Simulation summary

formula; space group; case; functional; remark; result; experiment
Zr3TiC2Sn2; P3m1; +3.6% uniaxial strain along [11-20]; DFT-r2SCAN; -; "lattice constant a 3.338 Å; lattice constant c 14.30 Å; density 6.870 g/cm³; mean distance to the nearest neighbour 2.441 Å; shortest distance from Ti to its first shell of neighbours 2.163 Å; longest distance from Ti to its first shell of neighbours 2.234 Å"; -
Fe1 Mn7; Fm3̄m, no. 225; -; DFT-PBEsol; -; "lattice constant a 6.903 Å; density 8.891 g/cm³; mean distance to the nearest neighbour 2.441 Å"; -
Ca2 Cl6 Pb1; P3̄1m, no. 162; biaxially strained by -0.75% in the (0001) plane; HSE06+D3; -; "lattice constant a 7.205 Å; lattice constant c 5.936 Å; density 3.111 g/cm³; mean distance to the nearest neighbour 2.766 Å; shortest distance from Ca to its first shell of neighbours 2.751 Å; longest distance from Ca to its first shell of neighbours 2.751 Å"; -
ordered Mg₀.₂₅Hg₀.₇₅S; R3m, no. 160; biaxially strained by +1.6% in the (0001) plane; DFT-HSE06; -; "lattice constant a 4.219 Å; lattice constant c 39.95 Å; density 6.101 g/cm³; mean distance to the nearest neighbour 2.537 Å; shortest distance from Mg to its first shell of neighbours 2.454 Å; longest distance from Mg to its first shell of neighbours 2.519 Å"; -
Pt1 Ta1 Te5; Cmcm, no. 63; biaxially strained by +3% in the (010) plane; r2SCAN+D3(BJ); -; "lattice constant a 3.855 Å; lattice constant b 13.24 Å; lattice constant c 15.97 Å; density 8.265 g/cm³; mean distance to the nearest neighbour 2.750 Å; shortest distance from Ta to its first shell of neighbours 2.844 Å"; -
ordered Si₀.₅Sn₀.₅; P3m1, no. 156; -; DFT-r2SCAN; -; "lattice constant a 4.235 Å; lattice constant c 13.99 Å; density 4.489 g/cm³; mean distance to the nearest neighbour 2.542 Å; shortest distance from Sn to another atom 2.598 Å"; -
Ti2PtSe6; C2/m; at 1.5 GPa; r2SCAN+D3(BJ); -; "lattice constant a 15.56 Å; lattice constant b 3.583 Å; lattice constant c 7.257 Å; density 6.548 g/cm³; mean distance to the nearest neighbour 2.519 Å; shortest distance from Se to its first shell of neighbours 2.506 Å"; -
Te4 Ti3; C2/m, no. 12; -; DFT-r2SCAN; -; "lattice constant a 14.37 Å; lattice constant b 3.844 Å; lattice constant c 7.088 Å; density 6.375 g/cm³; mean distance to the nearest neighbour 2.755 Å; β of the conventional cell 119.5 °"; -
orthorhombic WO₃; Pbcn, no. 60; at a pressure of 12 GPa; DFT-HSE06; -; "lattice constant a 7.096 Å; lattice constant b 7.398 Å; lattice constant c 7.198 Å; density 8.150 g/cm³; mean distance to the nearest neighbour 1.774 Å; shortest distance from O to its first shell of neighbours 1.751 Å"; WO3 (orthorhombic, Pbcn) at ambient pressure: density = 7160 kg/m³, or 7.16 g/cm³ (298 K)
Co1 Fe1 Pt2; Imm2, no. 44; -; DFT-PBEsol; -; "lattice constant a 2.764 Å; lattice constant b 4.361 Å; lattice constant c 8.811 Å; density 15.79 g/cm³; mean distance to the nearest neighbour 2.459 Å"; -
Ca1 Co2 Mg1 Si2; P3̄m1, no. 164; -; DFT-r2SCAN; -; "lattice constant a 4.036 Å; lattice constant c 6.843 Å; density 4.102 g/cm³; mean distance to the nearest neighbour 2.481 Å; shortest distance from Mg to its first shell of neighbours 2.510 Å; longest distance from Mg to its first shell of neighbours 2.711 Å"; -
OsHBr2Cl4; C2/m; -2% biaxial strain in the (100) plane; HSE06+D3; -; "lattice constant a 6.734 Å; lattice constant b 10.81 Å; lattice constant c 6.287 Å; density 3.898 g/cm³; mean distance to the nearest neighbour 2.053 Å; shortest distance from Cl to its first shell of neighbours 2.270 Å"; -
Co1 Ir2 Zr4; R3̄m, no. 166; -; DFT-PBEsol; -; "lattice constant a 4.535 Å; lattice constant c 22.09 Å; density 10.23 g/cm³; mean distance to the nearest neighbour 2.763 Å; shortest distance from Ir to its first shell of neighbours 2.752 Å; longest distance from Ir to its first shell of neighbours 2.796 Å"; -
As2 Nb1 Sn2 Ti1; P4mm, no. 99; -; DFT-r2SCAN; -; "lattice constant a 3.834 Å; lattice constant c 8.127 Å; density 7.340 g/cm³; mean distance to the nearest neighbour 2.686 Å; shortest distance from Nb to its first shell of neighbours 2.711 Å; longest distance from Nb to its first shell of neighbours 2.981 Å"; -
Co4 Mo1 Rh1 Ru1 Ta1; Amm2, no. 38; -; DFT-r2SCAN; -; "lattice constant a 4.178 Å; lattice constant b 5.253 Å; lattice constant c 9.037 Å; density 12.00 g/cm³; mean distance to the nearest neighbour 2.522 Å; shortest distance from Mo to its first shell of neighbours 2.536 Å"; -
Ag1 C2 N3; Pnma, no. 62; biaxially strained by +1.2% in the (100) plane; DFT-r2SCAN; -; "lattice constant a 15.98 Å; lattice constant b 3.545 Å; lattice constant c 6.274 Å; density 3.249 g/cm³; mean distance to the nearest neighbour 1.338 Å; shortest distance from N to its first shell of neighbours 1.171 Å"; Ag1 C2 N3 (Pnma): a = 16.133, b = 3.612, c = 5.983 Å (diffraction, on the paper's own axes)
Co3 Fe2 Pt1; P3̄m1, no. 164; -; DFT-PBEsol; -; "lattice constant a 4.006 Å; lattice constant c 5.011 Å; density 11.53 g/cm³; mean distance to the nearest neighbour 2.406 Å; shortest distance from Co to its first shell of neighbours 2.358 Å; longest distance from Co to its first shell of neighbours 2.710 Å"; -
Pb2 Se1 Te3 Zn2; P4̄m2, no. 115; -; DFT-r2SCAN; -; "lattice constant a 4.406 Å; lattice constant c 14.29 Å; density 6.026 g/cm³; mean distance to the nearest neighbour 2.781 Å; shortest distance from Te to its first shell of neighbours 2.657 Å; longest distance from Te to its first shell of neighbours 3.104 Å"; -
As4 Ga7 N3; R3m, no. 160; at a pressure of 16 GPa; DFT-r2SCAN; -; "lattice constant a 3.498 Å; lattice constant c 61.19 Å; density 6.374 g/cm³; mean distance to the nearest neighbour 2.092 Å; shortest distance from N to its first shell of neighbours 1.892 Å; longest distance from N to its first shell of neighbours 2.073 Å"; -
NaLiRaSnSe4; I-4; -1.6% biaxial strain in the (001) plane; DFT-HSE06; -; "lattice constant a 7.255 Å; lattice constant c 8.808 Å; density 4.947 g/cm³; mean distance to the nearest neighbour 2.682 Å; shortest distance from Ra to its first shell of neighbours 3.415 Å; longest distance from Ra to its first shell of neighbours 3.589 Å"; -
Co2 Pd1 Pt1; P4/mmm, no. 123; -; DFT-PBEsol; -; "lattice constant a 2.645 Å; lattice constant c 14.64 Å; density 13.60 g/cm³; mean distance to the nearest neighbour 2.612 Å; shortest distance from Co to its first shell of neighbours 2.608 Å; longest distance from Co to its first shell of neighbours 2.645 Å"; -
Co1 Fe3 Sc2 Si4; Pma2, no. 28; -; DFT-PBE; -; "lattice constant a 5.013 Å; lattice constant b 7.018 Å; lattice constant c 7.430 Å"; -
Bi1 Cu1 Sn1; I4mm, no. 107; -; r2SCAN+rVV10; doubtful: the k-mesh, or the interpolation on it, may be too coarse; "lattice constant a 3.269 Å; lattice constant c 12.95 Å; mean distance from the Cu site to its 12 nearest neighbours 3.015 Å"; -
FePtNi4; C2/m; -; DFT-PBEsol; -; "lattice constant a 7.956 Å; lattice constant b 3.562 Å; lattice constant c 5.087 Å; density 11.80 g/cm³; mean distance to the nearest neighbour 2.480 Å; β of the conventional cell 108.6 °"; -
Eu1 Ge3 Ni1; I4mm, no. 107; -; DFT-PBEsol; -; "lattice constant a 4.288 Å; lattice constant c 9.711 Å; density 7.972 g/cm³; mean distance to the nearest neighbour 2.480 Å"; a = 4.337, c = 9.88 Å (BaNiSn3-type tetragonal, 300 K, powder XRD)
Ag1 Al4 Cu3 O8; R3̄m, no. 166; -; DFT-HSE06; -; "lattice constant a 5.725 Å; lattice constant c 17.29 Å; density 5.425 g/cm³; mean distance to the nearest neighbour 1.890 Å"; -
C₁₄H₂₄N₂NiO₁₅P₄; C2/c, no. 15; biaxially strained by +2% in the (001) plane; r2SCAN+rVV10; -; "lattice constant a 18.98 Å; lattice constant b 17.74 Å; lattice constant c 7.100 Å; density 1.911 g/cm³; mean distance to the nearest neighbour 1.170 Å; shortest distance from N to its first shell of neighbours 1.333 Å"; -
AtIBr2; Cmc21; -; rVV10; -; "lattice constant a 7.421 Å; lattice constant b 9.379 Å; lattice constant c 9.029 Å; density 5.250 g/cm³; mean distance to the nearest neighbour 2.833 Å; shortest distance from At to its first shell of neighbours 2.842 Å"; -
Sn1 Ta1 Ti2; P4₂/mmc, no. 131; -; DFT-r2SCAN; -; "lattice constant a 5.232 Å; lattice constant c 5.289 Å; density 9.069 g/cm³; mean distance to the nearest neighbour 2.689 Å; shortest distance from Ta to its first shell of neighbours 2.644 Å; longest distance from Ta to its first shell of neighbours 3.205 Å"; -
Au1 Pd5; C2/m, no. 12; -; DFT-PBEsol; -; "lattice constant a 4.788 Å; lattice constant b 8.291 Å; lattice constant c 4.792 Å; density 13.50 g/cm³; mean distance to the nearest neighbour 2.755 Å; β of the conventional cell 109.5 °"; -
monoclinic FeNbO₄; P2/c, no. 13; biaxially strained by +2% in the (001) plane; DFT-r2SCAN; -; "lattice constant a 4.753 Å; lattice constant b 5.742 Å; lattice constant c 4.896 Å; density 5.288 g/cm³; mean distance to the nearest neighbour 1.927 Å; shortest distance from Nb to its first shell of neighbours 1.888 Å"; FeNbO4 (monoclinic, ordered wolframite type, P2/c): a = 4.65, b = 5.616, c = 4.996 Å (powder, 300 K, XRD Rietveld refinement, on the paper's own axes)
As1 Cd1 I1; P2₁/m, no. 11; biaxially strained by +1.5% in the (001) plane; rVV10; -; "lattice constant a 4.594 Å; lattice constant b 4.221 Å; lattice constant c 11.11 Å; density 4.953 g/cm³; mean distance to the nearest neighbour 2.708 Å; shortest distance from Cd to its first shell of neighbours 2.701 Å"; -